Hf-Fe-Ir-In compound HfFeIrIn [F-43m]
functional: revTPSS
density of states within about 0.2 eV of the Fermi level: 0.200 states/eV per atom
mean Fermi velocity: 2.374 10⁵ m/s

Sc-Ti-Rh compound Sc2TiRh3 [Cmmm]
functional: GGA-PBEsol
remark: without LO-TO splitting
top optical phonon: 262 cm-1

Ca2BiI (calcium bismuth iodide) [R-3m]
functional: GGA-PBEsol
bulk modulus: 26 GPa

Zr-Ru-Hg compound Zr2RuHg [P4/mmm], constrained to the Zr2RuZn lattice
functional: HSE
remark: without LO-TO splitting
top optical phonon: 253 cm-1

HfTi2InB (hafnium titanium indium boride) [P4/mmm]
functional: GGA-PBEsol
elastic constant C33: 321.7 GPa
elastic constant C44: 73.51 GPa
Drude plasma energy (mean over directions): 3.151 eV
Drude plasma energy (in the basal plane): 3.090 eV
Drude plasma energy (along c): 3.271 eV
resistivity times mean free path, ρλ (mean over directions): 15.33 10⁻¹⁶ Ω m²

Ba-Pt-Cd compound BaPtCd3 [I4mm]
functional: BLYP
volume: 27.6 Å³/atom

Hg4Sn3PbS4 (mercury tin lead sulfide) [P3m1]
functional: r²SCAN
remark: doubtful: it relaxed to a cell whose proportions differ from the given one's by over 8%
hole mass (harmonic mean over directions): 0.641 m_e
energy of mixing from HgSnS and HgPbS in the P3m1 structure: -5.853 meV/atom

SrLiNaSiO4 [I-4]
functional: r²SCAN
remark: without LO-TO splitting
top optical phonon: 876 cm-1

SrRhCl6 (strontium rhodium chloride) [R-3m]
functional: GGA-PBEsol
remark: doubtful
spin polarisation near the Fermi level: -73.74 %

Ga4BSb5 [I-4m2]
functional: GGA-PBEsol
elastic constant C44: 42.05 GPa
Poisson's ratio (Hill average): 0.259
Vickers hardness (empirical estimate): 5.034 GPa
longitudinal speed of sound in a polycrystal: 4.240 km/s
transverse speed of sound in a polycrystal: 2.417 km/s
elastic Debye temperature: 269.5 K

TiO2 (titanium oxide) [Pna2_1], [010] axis strained uniaxially by -1%
functional: HISS
theoretical band gap: 5.76 eV
observed: unstrained TiO2 (anatase, I41/amd): band gap 3.2 eV

Ba-Mg-Al compound BaMg6Al2 [P4/mmm]
functional: HSE
theoretical band gap: 0.00 eV

spinel Mg2GeO4, [001] axis strained uniaxially by +1.2%
functional: rigid-ion Morse (force field)
volume: 10.4 Å³/atom
observed: unstrained Mg2GeO4 (Fd-3m): volume 10.01 Å³/atom (diffraction)

Ga3InN3As [Cm]
functional: PET-OMat-S (machine-learned potential)
lowest optical phonon at the zone centre (negative if imaginary): 72.59 cm⁻¹

Ti-In compound Ti2In [P6_3/mmc]
functional: GGA-PBEsol
lowest optical phonon at the zone centre (negative if imaginary): 46.80 cm⁻¹

Li6SbAs [P4/mmm], 1 + 1 superlattice
functional: rMS-RPBEl
volume: 16.3 Å³/atom

Zn-Y-Pd compound ZnYPd2 [P4/mmm]
functional: GGA-PBEsol
bulk modulus: 120 GPa

Hf3Se3S2Te [P1]
functional: r²SCAN
theoretical band gap: 0.74 eV

Ca-Cu-Zn compound Ca4CuZn [P4/mmm], constrained to the Ca4AuZn lattice
functional: HSE
theoretical band gap: 0.00 eV

Zr-Ag-Cu compound ZrAgCu [P-6m2]
functional: HSE
remark: doubtful: it includes the strain energy of another functional's geometry
energy of formation: -0.03 eV/atom

LiNaMoSe4 (lithium sodium molybdenum selenide) [I-4]
functional: TASK
mean electron mass: 1.56 m_e

MnWB4 (manganese tungsten boride) [Immm]
functional: GGA-PBEsol
net moment: 0.44 μB/atom

NbZrN [P4/nmm]
functional: GGA-PBEsol
energy of formation: -0.92 eV/atom

AlAgGeSe4 [I-4]
functional: GGA-PBEsol
lowest optical phonon at the zone centre (negative if imaginary): 50.79 cm⁻¹
mean electronic relative permittivity: 8.835
mean lattice thermal conductivity at 300 K: 2.452 W/(m K)
lattice thermal conductivity across the c axis at 300 K: 2.351 W/(m K)
lattice thermal conductivity along the c axis at 300 K: 2.653 W/(m K)
mean lattice thermal conductivity at 300 K with a single isotope of each element: 2.478 W/(m K)